First-principles data

tetragonal LiBO2 was studied in rev-vdW-DF2, where its mean atomic volume equals 7.2 Å3/atom. When LiBO2 (P21/c) is measured, the volume is 9.26 Å³/atom (diffraction). Cs2Sn2O3 in I-4m2, No. 119 was studied in r2SCAN+rVV10, where its mean atomic volume equals 25.7 Å3/atom. Measurements on Cs2Sn2O3 (Pnma) find a volume of 26.63 Å³/atom (diffraction). CuSe3Br in Pmna, No. 53 was studied in HSE06+D3, where its mean atomic volume equals 23.3 Å3/atom. Experiment gives it a volume of 24.80 Å³/atom (diffraction). CsBO2 in Cmc21 was studied in r2SCAN+rVV10, where its mean atomic volume equals 17.9 Å3/atom. In experiments on CsBO2 (R-3c), the volume is 18.71 Å³/atom (diffraction). Hg3MoO6 in R-3, No. 148 was studied in r2SCAN+rVV10, where its mean atomic volume equals 13.9 Å3/atom. Within r²SCAN, NbGaB in Cmcm, No. 63 is found to have a mean atomic volume of 12.7 Å3/atom. Ba2Mg(O2)3 in C2/c was studied in r2SCAN+rVV10, where its mean atomic volume equals 14.0 Å3/atom. Y2MgGa2 in P4/mbm, No. 127 was studied in r²SCAN, where its mean atomic volume equals 23.3 Å3/atom. Within r2SCAN+rVV10, AgGeI3 in P3m1, No. 156 is found to have a mean atomic volume of 35.2 Å3/atom. Within r²SCAN, HoPtSn in P-62m, No. 189 is found to have a mean atomic volume of 21.3 Å3/atom. Experimentally, it has a volume of 21.00 Å³/atom (diffraction). Within r²SCAN, Tl2Cu9Se6 in P422 is found to have a mean atomic volume of 18.8 Å3/atom. SnSiS3 in P21/c, No. 14 was studied in r2SCAN+rVV10, where its mean atomic volume equals 25.8 Å3/atom.